Formula & Space group & Method & Result & measured \\
\hline
LiPbAuSe2 & P2/c & r2SCAN+rVV10 shifted to the HSE06 gap & refractive index at long wavelengths 3.02; electronic permittivity 9.14; refractive index at 589 nm 3.49; birefringence at long wavelengths 0.242; birefringence at 589 nm 0.371; onset of direct absorption at 1 per μm 2.12 eV & - \\
RuAg$_2$BaBr$_8$ & P$\bar{1}$, no. 2 & r2SCAN+rVV10 shifted to the HSE06 gap & refractive index at long wavelengths 2.64; electronic permittivity 6.95; refractive index at 589 nm 2.07; birefringence at long wavelengths 0.379; birefringence at 589 nm 0.513; onset of direct absorption at 1 per μm 1.14 eV & - \\
TlNpWO6 & C2/m & r2SCAN shifted to the HSE06 gap & refractive index at long wavelengths 2.16; electronic permittivity 4.67; refractive index at 589 nm 2.27; birefringence at long wavelengths 0.027; birefringence at 589 nm 0.046; onset of direct absorption at 1 per μm 2.57 eV & - \\
C10H15N9Zn & P-1 & r2SCAN+rVV10 shifted to the HSE06 gap & refractive index at long wavelengths 1.79; electronic permittivity 3.19; refractive index at 589 nm 1.84; birefringence at long wavelengths 0.336; birefringence at 589 nm 0.377; Abbe number 18 & - \\
La2AuAlTe5 & Cmc21 & r2SCAN+rVV10 shifted to the HSE06 gap & refractive index at long wavelengths 3.38; electronic permittivity 11.5; refractive index at 589 nm 4.12; birefringence at long wavelengths 0.102; birefringence at 589 nm 0.364; onset of direct absorption at 1 per μm 1.23 eV & - \\
C$_{11}$H$_{16}$Cl$_3$N$_5$Pd & P$\bar{1}$, no. 2 & r2SCAN+rVV10 shifted to the HSE06 gap & refractive index at long wavelengths 1.78; electronic permittivity 3.19; refractive index at 589 nm 1.82; birefringence at long wavelengths 0.303; birefringence at 589 nm 0.333; Abbe number 29 & - \\
CaCsI$_2$Cl & P4/mmm, no. 123 & r2SCAN+rVV10 shifted to the HSE06 gap & refractive index at long wavelengths 1.79; electronic permittivity 3.21; refractive index at 589 nm 1.83; birefringence at long wavelengths 0.045; birefringence at 589 nm 0.053; Abbe number 29 & - \\
ZnGeAsP & I2$_1$2$_1$2$_1$, no. 24 & r2SCAN shifted to the HSE06 gap & refractive index at long wavelengths 3.29; electronic permittivity 10.8; refractive index at 589 nm 3.94; birefringence at long wavelengths 0.038; birefringence at 589 nm 0.056; onset of direct absorption at 1 per μm 1.77 eV & - \\
γ-MgH$_2$ & Pbcn, no. 60 & r2SCAN shifted to the HSE06 gap & refractive index at long wavelengths 1.87; electronic permittivity 3.50; refractive index at 589 nm 1.92; birefringence at long wavelengths 0.017; birefringence at 589 nm 0.019; Abbe number 25 & MgH2 (alpha, rutile type, P42/mnm): refractive index 1.95 (at 589.3 nm, in the basal plane, optical measurement) \\
KTbC$_2$O$_6$ & C2/c, no. 15 & r2SCAN shifted to the HSE06 gap & refractive index at long wavelengths 1.64; electronic permittivity 2.68; refractive index at 589 nm 1.65; birefringence at long wavelengths 0.123; birefringence at 589 nm 0.129; Abbe number 61 & - \\
HfTb$_2$S$_5$ & Pnma, no. 62 & r2SCAN shifted to the HSE06 gap & refractive index at long wavelengths 2.77; electronic permittivity 7.67; refractive index at 589 nm 2.99; birefringence at long wavelengths 0.054; birefringence at 589 nm 0.071; onset of direct absorption at 1 per μm 2.51 eV & - \\
LuNa$_9$Si$_4$S$_{12}$ & C2, no. 5 & r2SCAN shifted to the HSE06 gap & refractive index at long wavelengths 2.08; electronic permittivity 4.32; refractive index at 589 nm 2.15; birefringence at long wavelengths 0.093; birefringence at 589 nm 0.104; Abbe number 21 & - \\
Cr3W(PO4)6 & P1 & r2SCAN+U shifted to the HSE06 gap & refractive index at long wavelengths 2.07; electronic permittivity 4.29; refractive index at 589 nm 2.77; birefringence at long wavelengths 0.076; birefringence at 589 nm 0.205; onset of direct absorption at 1 per μm 2.11 eV & - \\
K$_2$PtN$_3$O$_6$Cl$_3$ & P2$_1$/m, no. 11 & r2SCAN shifted to the HSE06 gap & refractive index at long wavelengths 1.91; electronic permittivity 3.63; refractive index at 589 nm 1.99; birefringence at long wavelengths 0.135; birefringence at 589 nm 0.148; Abbe number 13 & K2PtN3O6Cl3 (phase not stated): refractive index 1.88 (single crystal, greatest principal value, isomer with all NO2 trans to Cl) \\
MnLi$_4$O$_4$ & P$\bar{1}$, no. 2 & r2SCAN+U shifted to the HSE06 gap & refractive index at long wavelengths 1.97; electronic permittivity 3.87; refractive index at 589 nm 2.06; birefringence at long wavelengths 0.102; birefringence at 589 nm 0.131; onset of direct absorption at 1 per μm 2.73 eV & - \\
GaRa$_2$GeN & P2$_1$/m, no. 11 & r2SCAN+rVV10 shifted to the HSE06 gap & refractive index at long wavelengths 3.72; electronic permittivity 13.9; refractive index at 589 nm 3.16; birefringence at long wavelengths 1.380; birefringence at 589 nm 0.570; onset of direct absorption at 1 per μm 0.75 eV & - \\